{"formula": "CdMnO2", "sg": "C2/m", "xc": "DFT (PBE)", "modulus of rigidity (Hill average) [GPa]": 40.88, "Young's modulus E in the Hill approximation [GPa]": 111.5, "maximum spin magnetic moment on a single atom [Bohr magnetons]": 4.360, "VRH Poisson's ratio": 0.363, "longitudinal sound velocity v_l (polycrystalline) [km/s]": 5.333, "shear sound speed (polycrystalline) [km/s]": 2.470}
{"formula": "AlTaO4 (aluminum tantalate)", "sg": "C2/m", "case": "-1.5% uniaxial strain along [010]", "xc": "HSE06@PBE", "computed bandgap [eV]": 6.10}
{"formula": "FePtMn2", "sg": "F-43m", "xc": "SevenNet-0 (machine-learned potential)", "longitudinal sound velocity v_l (polycrystalline) [km/s]": 4.028, "shear sound speed (polycrystalline) [km/s]": 1.540, "Debye temperature from elastic constants [K]": 217.9}
{"formula": "Sn (tin)", "sg": "Imma", "xc": "DFT (PBEsol)", "volume [Å³ per atom]": 26.9, "expt.": "Sn (I41/amd): volume 27.05 Å³/atom (diffraction)"}
{"formula": "Li2PbPBi", "sg": "P4mm", "xc": "DFT (PBEsol)", "D(E) averaged from about 0.2 eV below to about 0.2 eV above E_F [states/eV per atom]": 0.409}
{"formula": "MgZnO2", "sg": "R-3m", "xc": "DFT (PBE)", "average electron effective mass [mₑ]": 0.27}
{"formula": "ordered MoS1.75Se0.25", "sg": "Cm", "xc": "r2SCAN meta-GGA", "remark": "doubtful: it includes the strain energy of another functional's geometry", "formation energy per atom [eV/atom]": -0.95}
{"formula": "GaBP2", "sg": "P-4m2", "xc": "rSCAN", "hole effective mass m_h* harmonically averaged over directions [mₑ]": 0.243}
{"formula": "Zr2HfO6", "sg": "I4/mmm", "xc": "SCAN", "remark": "doubtful: it includes the strain energy of another functional's geometry", "formation energy per atom [eV/atom]": -3.81}
{"formula": "ordered In0.5Al0.5P", "sg": "P3m1", "case": "+1% biaxial strain in the (0001) plane, other dimensions held", "xc": "DFT (PBE)", "strain energy [meV/atom]": 2.414, "mean biaxial stress (tension positive) [GPa]": 1.618}
{"formula": "RbAu5", "sg": "P6/mmm", "xc": "r2SCAN meta-GGA", "volume [Å³ per atom]": 22.0, "expt.": "volume 21.30 Å³/atom (diffraction)"}
{"formula": "Au2BiScO4", "sg": "P-3m1", "case": "+1.5% biaxial strain in the (0001) plane", "xc": "AM05", "volume [Å³ per atom]": 16.2}
{"formula": "Ca3Ni4Ga4", "sg": "I-43m", "xc": "DFT (PBE)", "volume [Å³ per atom]": 18.4}
{"formula": "δ1-molybdenum mononitride", "xc": "PET-OMAD-S (machine-learned potential)", "formation energy per atom [eV/atom]": -0.53, "expt.": "MoN (phase not stated): formation enthalpy -70 kJ/mol, or -0.363 eV/atom"}
{"formula": "ordered CdS0.5Se0.5", "sg": "P3m1", "xc": "HSE06@PBE", "computed bandgap [eV]": 1.45}
{"formula": "PbGeO3", "sg": "Pm-3m", "case": "+2% uniaxial strain along [001]", "xc": "PBEsol+D3", "volume [Å³ per atom]": 11.4, "expt.": "unstrained PbGeO3 (R-3): volume 17.08 Å³/atom (293 K, diffraction)"}
{"formula": "HgCd2SeTe2", "sg": "P3m1", "xc": "SevenNet-l3i5 (machine-learned potential)", "K_0 [GPa]": 36}
{"formula": "KNi2PBr", "sg": "I4mm", "case": "at 2 GPa", "xc": "DFT (PBE)", "ΔV/V_0 [%]": -4.378}
{"formula": "α-cobalt", "sg": "P6_3/mmc", "xc": "DFT (PBEsol)", "a-axis length [Å]": 2.457, "lattice parameter c [Å]": 3.970, "mass density [g cm⁻³]": 9.433, "mean nearest-neighbor separation [Å]": 2.440, "expt.": "a = 2.51 Å (hexagonal), density 8.9 g/cm³ (hexagonal, 298 K)"}
{"formula": "PbGeSe3", "sg": "P3m1", "xc": "rVV10", "formation energy per atom [eV/atom]": -0.21}
{"formula": "rock-salt lanthanum antimonide", "case": "+1.5% biaxial strain in the (001) plane", "xc": "DFT (PBEsol)", "remark": "doubtful", "D(E) averaged from about 0.2 eV below to about 0.2 eV above E_F [states/eV per atom]": 0.167}
{"formula": "GeCSe4", "sg": "Cc", "xc": "PET-OMAD-S (machine-learned potential)", "volume [Å³ per atom]": 25.1}
{"formula": "ordered Mg0.25Cd0.75Te", "sg": "Cm", "case": "+2.4% biaxial strain in the (010) plane", "xc": "PBE+D3(BJ)", "computed bandgap [eV]": 0.92}
{"formula": "HfSi5Ge6", "sg": "P-4m2", "xc": "DFT (PBEsol)", "formation energy per atom [eV/atom]": 0.16}
{"formula": "C15 TaCo2", "xc": "DFT-LDA", "magnetization M [μ_B/atom]": 0.09}
{"formula": "RbV2F7", "sg": "Cmmm", "xc": "r2SCAN meta-GGA", "maximum spin magnetic moment on a single atom [Bohr magnetons]": 1.870}
{"formula": "In4P3As", "sg": "R3m", "case": "+2.25% shear strain between [1-100] and [0001]", "xc": "DFT (PBEsol)", "mean nearest-neighbor separation [Å]": 2.554, "smallest first-neighbour distance of indium [Å]": 2.545, "distance from In to its farthest first-shell neighbor [Å]": 2.630}
{"formula": "AlCu", "sg": "P-6m2", "xc": "DFT (PBEsol)", "formation energy per atom [eV/atom]": -0.13, "expt.": "AlCu (η2, C2/m): formation enthalpy -39.9 kJ/mol"}
{"formula": "wurtzite GaP", "sg": "P63mc", "xc": "WC", "hole effective mass m_h* harmonically averaged over directions [mₑ]": 0.250, "expt.": "GaP (cubic, F-43m): hole mass 0.6 m_e"}
{"formula": "In3As2Sb", "sg": "Cm", "xc": "SevenNet-0 (machine-learned potential)", "modulus of rigidity (Hill average) [GPa]": 13.68, "Young's modulus E in the Hill approximation [GPa]": 36.81, "VRH Poisson's ratio": 0.345, "estimated Vickers hardness (empirical correlation) [GPa]": 2.066, "longitudinal sound velocity v_l (polycrystalline) [km/s]": 3.285, "shear sound speed (polycrystalline) [km/s]": 1.598}
{"formula": "NbS2", "case": "sheet", "xc": "DFT (PBE)", "minimum optical phonon frequency ω_min at the Γ point (imaginary modes negative) [cm-1]": 217.7}
{"formula": "FeTaO2S2", "sg": "P2/m", "xc": "DFT (PBEsol)", "D(E) averaged from about 0.4 eV below to about 0.4 eV above E_F [states/eV per atom]": 0.550, "maximum spin magnetic moment on a single atom [Bohr magnetons]": 2.510}